Formula & Symmetry & Case & Functional & Remark & Result & lab value \\
\hline
tetragonal Ti2Fe4AlGa & P4/mmm & 1/1 superlattice & DFT-r2SCAN & - & formation energy from the elements -0.14 eV atom⁻¹ & - \\
orthorhombic CoAg2NiAl4 & Pmmm & - & PBEsol+DMFT & - & largest lasting magnetic moment of any d shell in the paramagnetic regime 0.266 Bohr magnetons; largest unscreened (instantaneous) d-shell local moment 1.299 Bohr magnetons; quasiparticle mass renormalisation 1.304 & - \\
trigonal InGaAs2 & P3m1 & 3/3 superlattice & MACE-MPA-0+D3(BJ) (machine-learned potential) & - & arithmetic mean of the Voigt and Reuss shear moduli 24.78 GPa; Young's modulus E in the Hill approximation 65.34 GPa; ν_VRH 0.318; hardness (Vickers, empirical estimate) 3.742 GPa; longitudinal wave velocity of the polycrystalline aggregate 4.161 km/s; transverse elastic wave velocity in the polycrystal 2.149 km/s & - \\
A15 Mo3Ge & Pm-3n & - & r2SCAN+rVV10 & - & formation energy from the elements -0.18 eV atom⁻¹ & formation enthalpy -21 kJ/mol, or -0.0544 eV/atom \\
trigonal Mg4ZnHgAs4 & P3m1 & 2/2 superlattice & DFT-r2SCAN & - & formation energy from the elements -0.51 eV atom⁻¹ & - \\
RbAlBiH & R3m & - & WC & - & mean atomic volume 28.4 Å³ per atom & - \\
tetragonal Nb4FeCu & P4/nbm & 1/1 superlattice & SevenNet-l3i5 (machine-learned potential) & - & arithmetic mean of the Voigt and Reuss shear moduli 35.26 GPa; Young's modulus E in the Hill approximation 99.11 GPa; ν_VRH 0.405; longitudinal wave velocity of the polycrystalline aggregate 5.128 km/s; transverse elastic wave velocity in the polycrystal 2.047 km/s; Debye temperature from elastic constants 273.1 K & - \\
hexagonal CeAuGe & P63mc & - & DFT-HSE06 & - & largest atomic spin magnetic moment 0.987 Bohr magnetons & ordered moment 1.1 μB (for Ce, neutron powder diffraction) \\
Lu2SbAs & R-3m & - & AM05 & doubtful: it includes the strain energy of another functional's geometry & formation energy from the elements -1.19 eV atom⁻¹ & - \\
zinc-blende ZnSe & F-43m & - & DD-r2SCANH & - & calculated energy gap 2.77 eV & band gap 2.7 eV (p-type) \\
orthorhombic Sr2FeCuO4 & Amm2 & 1/1 superlattice & DFT-HSE06 & - & magnetization M 0.60 μB/atom & - \\
tetragonal Mn2FeIr2CoGa2 & P-4m2 & - & DFT-PBEsol & - & mean atomic volume 12.5 Å³ per atom & - \\
Hf4IrNi2Zn & R-3m & - & MACE-MPA-0 (machine-learned potential) & - & mean atomic volume 17.3 Å³ per atom & - \\
hexagonal Mn2Al4GaGe & P-6m2 & 1/1 superlattice & RPA@PBEsol & doubtful: it includes the strain energy of another functional's geometry & formation energy from the elements -0.14 eV atom⁻¹ & - \\
Ga2SSe2 & I41md & - & PET-OMat-S (machine-learned potential) & - & elastic tensor component C44 16.06 GPa; ν_VRH 0.236; longitudinal wave velocity of the polycrystalline aggregate 3.595 km/s; transverse elastic wave velocity in the polycrystal 2.114 km/s; Debye temperature from elastic constants 227.5 K & - \\
BaAuAs & P63/mmc & - & M06-SX & - & calculated energy gap 0.00 eV & - \\
tetragonal Ga2BiSb & P-4m2 & 1/1 superlattice & DFT-r2SCAN & - & ρ_calc 6.415 g/cm^3; average nearest-neighbor distance 2.691 Å; lattice parameter along the a axis 4.420 Å; c 6.230 Å; mean bond length at the Sb site for 4-fold coordination 2.677 Å; mean bond length at the Bi site for 4-fold coordination 2.730 Å & - \\
Mg2CoRhGa3 & Cm & 1 + 1 superlattice & DFT-r2SCAN & - & formation energy from the elements -0.36 eV atom⁻¹ & - \\
monoclinic CaMgPN3 & Cm & 1/1 superlattice & RS-DDH & - & median optical transition energy 10.21 eV & - \\
orthorhombic SnSb & Pmma & 1/1 superlattice & PBEsol+D3(BJ) & - & calculated energy gap 0.00 eV & SnSb (alloy, R-3m): band gap 0 eV (metallic, no gap) \\
Ag2Sb2TeSe & Pmc21 & 1 + 1 superlattice & MS-PBEl & - & mean density of states in a window of roughly ±0.4 eV centred on E_F 0.113 states/eV per atom & - \\
post-perovskite MgGeO3 & Cmcm & - & DFT (LDA) & doubtful: it includes the strain energy of another functional's geometry & formation energy from the elements -2.48 eV atom⁻¹ & MgGeO3 (phase not stated): formation enthalpy -1208.3 kJ/mol (298 K) \\
half-Heusler YbPtSb & - & - & DFT-r2SCAN & doubtful & mean density of states in a window of roughly ±0.4 eV centred on E_F 5.446 states/eV per atom; arithmetic mean of the Voigt and Reuss shear moduli 37.99 GPa; Young's modulus E in the Hill approximation 100.6 GPa; elastic tensor component C44 35.59 GPa; ν_VRH 0.324; longitudinal wave velocity of the polycrystalline aggregate 3.566 km/s & - \\
rhombohedral CsScO2 & R-3m & - & DFT-HSE06 & - & calculated energy gap 3.61 eV & - \\